zinc monoxide; PBEsol+D3(BJ); theoretical minimum direct band gap: 0.719 eV; vs experiment: band gap = 3.4 eV (0 K)
Ag2GaAlO4 (Pc); HSE06@PBE; theoretical minimum direct band gap: 2.167 eV
PbGe2Te2Se (P1); HSE06@PBE; theoretical minimum direct band gap: 0.912 eV
SnGe2SeTe2 (P3m1), biaxial ε_∥ = +1.5%, (0001) plane; HSE06@PBE; theoretical minimum direct band gap: 0.485 eV
tin(IV) oxide (P3_221); r2SCAN; theoretical minimum direct band gap: 2.431 eV; vs experiment: SnO2 (rutile, P42/mnm): band gap = 3.5 eV
HfTiCl8 (P2); LDA; theoretical minimum direct band gap: 2.322 eV
TiAl2BaO6 (R32), P = 4.5 GPa; PBEsol; theoretical minimum direct band gap: 1.644 eV
SnZrCa2O6 (P4/mmm), P = 10 GPa; HSEsol; theoretical minimum direct band gap: 5.162 eV
Y2GeSiO7 (Cm); LDA; theoretical minimum direct band gap: 4.229 eV
Zr2LaKO6 (I-42m); HSE06; theoretical minimum direct band gap: 5.261 eV
Ti2Zr3Hf3O16 (C2), biaxial ε_∥ = +0.5%, (010) plane; PBEsol; theoretical minimum direct band gap: 3.372 eV
BN (F-43m), +3% uniaxial strain along [111]; GW (G0W0@LDA); theoretical minimum direct band gap: 10.02 eV; vs experiment: BN (hexagonal layered, P63/mmc): smallest direct gap = 6.36 eV (film, 300 K, photocurrent excitation spectroscopy)